Simulation summary

1. Al$_5$Ni$_2$TaTi$_2$ (P4/mbm): HSE12s calculated band gap 0.00 eV
2. ZrHf$_3$Se$_5$Te$_3$ (P1), substitutional titanium on the hafnium site (Ti$_{\mathrm{Hf}}$) (next to 4 Se and 2 Te), sublattice concentration 1/6: PBEsol+DMFT largest lasting moment of a d shell in the paramagnet 0.063 μB, largest instantaneous moment of a d shell 1.409 μB
3. CoIr$_2$, (110)-oriented slab, approximately 9 Å thick, {100} in cubic notation, with rhodium replacing the outermost cobalt: MS-PBEl work function 5.34 eV
4. Cd4Hg2SSe5 (R3): HSE calculated widest gap near the Fermi level 0.979 eV, calculated gap between filled and empty levels 0.979 eV
5. IrTi$_2$Ge$_2$ (001) surface (C2/m), film thickness 8.4 Å: r2SCAN+SOC calculated band gap 0.00 eV
6. Cu2B2SSe3 (C2), P substituting for S, 1 in 4: GGA-PBEsol calculated widest gap near the Fermi level 1.119 eV, calculated gap between filled and empty levels 0.000 eV
7. FePt4Zn (P4/mmm), (110) surface, 5.8 Å film: GGA-PBEsol surface energy 2.28 J/m2
8. AlScGe (100) surface (Cmcm), film thickness 5.9 Å: GGA-PBEsol calculated band gap 0.00 eV
9. MnNb$_8$ (I4/mmm): PET-OMat-S (machine-learned potential) (remark: without LO-TO splitting) top optical phonon 213 cm-1
10. Y4SiSbTe2 (P2/m), neutral Si-on-Te antisite (site 1 of 2), 32-atom cell, from the pure elements: HSE (remark: doubtful: it includes the strain energy of another functional's geometry) defect formation energy 1.59 eV
11. InIr$_2$Zr (I4/mmm), substitutional tin on the indium site (Sn$_{\mathrm{In}}$), sublattice concentration 1/8: HSE substitution energy -0.12 eV
12. ZrGeO$_4$ (010) surface (P2$_1$/c), film thickness 4.7 Å: GGA-PBEsol surface energy 1.07 J/m2
13. Al$_5$Fe$_2$Ti (100) surface (I4/mmm), film thickness 9.8 Å: r²SCAN work function 4.41 eV
14. In$_4$ScN$_5$ (Cm), substitutional tin on the indium site (Sn$_{\mathrm{In}}$) (site 4 of 4), sublattice concentration 1/12: DFT-LDA calculated widest gap near the Fermi level 0.478 eV, calculated gap between filled and empty levels 0.000 eV
15. ZnPo (110) surface (F$\bar{4}$3m), film thickness 6.7 Å: HSE mean distance to the nearest neighbour 2.707 Å, distance between the film's outermost nuclei 4.851 Å, shortest distance between two atoms 2.697 Å
16. Nb3As2P (Imm2), neutral P-on-As antisite (site 2 of 3), 36-atom cell: r²SCAN density of states within about 0.4 eV of the Fermi level 0.245 states/eV per atom
17. LN-type SnZnO$_3$: B1WC volume 11.1 Å³/atom
18. ScLaC (Pmmn), substitutional barium on the lanthanum site (Ba$_{\mathrm{La}}$), sublattice concentration 1/12: AM05 (remark: doubtful: it includes the strain energy of another functional's geometry) substitution energy 0.65 eV
19. Mo2AlC (R3m), (11-20) surface, 4.5 Å film: HSE calculated band gap 0.00 eV
20. SrMg2Ti2O7 (Imm2), neutral Ti vacancy, 24-atom cell: r²SCAN mean outward shift of the defect site's first shell of neighbours 0.136 Å, largest shift of a host atom 0.230 Å
21. YLaGe$_3$ (001) surface (Cmcm), film thickness 8.0 Å: DFT-LDA (remark: doubtful) density of states within about 0.2 eV of the Fermi level 0.594 states/eV per atom
22. In$_7$As$_2$Sb$_5$ (P1), substitutional gallium on the indium site (Ga$_{\mathrm{In}}$) (site 1 of 7), sublattice concentration 1/14: GGA-PBEsol (remark: doubtful: it includes the strain energy of another functional's geometry) substitution energy -0.07 eV
23. Co$_5$Ta$_4$ (I4/mmm): GGA-PBEsol energy of formation -0.19 eV/atom
24. Ag$_6$GeSO$_8$ (I4$_1$/amd), substitutional mercury on the silver site (Hg$_{\mathrm{Ag}}$) (5-fold site), sublattice concentration 1/12: GGA-PBEsol calculated gap between filled and empty levels 0.000 eV
25. Ruddlesden–Popper TiLaNaO$_4$, substitutional sulfur on the oxygen site (S$_{\mathrm{O}}$) (5-fold site), 3.12% S doping: r²SCAN calculated widest gap near the Fermi level 2.712 eV, calculated gap between filled and empty levels 2.712 eV
26. IrTiGe (Pnma): r2SCAN+SOC calculated band gap 0.00 eV; vs lab value: band gap = 0 eV (a metal, no gap)
27. HgCd$_4$O$_5$ (100) surface (C2/m), film thickness 19.3 Å: r²SCAN (remark: doubtful) work function 4.80 eV
28. SnCuAu$_4$Mg$_2$ (10$\bar{1}$0) surface (R$\bar{3}$m), film thickness 6.6 Å: r2SCAN+SOC work function 4.31 eV
29. Ga$_6$PdPtBa$_2$ (R$\bar{3}$m): GGA-PBEsol energy of formation -0.58 eV/atom
30. CoCuK$_2$H$_6$, (11$\bar{2}$0)-oriented slab, ≈11-Å-thick layer with the outermost H substituted by F, indices in the ordered crystal's lattice basis: HISS electron affinity 3.00 eV
31. TlSr$_2$NaCl$_6$ (R3), substitutional scandium on the strontium site (Sc$_{\mathrm{Sr}}$) (site 2 of 2), sublattice concentration 1/8: r²SCAN calculated widest gap near the Fermi level 4.302 eV, calculated gap between filled and empty levels 0.510 eV
32. Ta2VMoC2 (P3m1), W substituting for V, 1 in 4: r²SCAN substitution energy 0.59 eV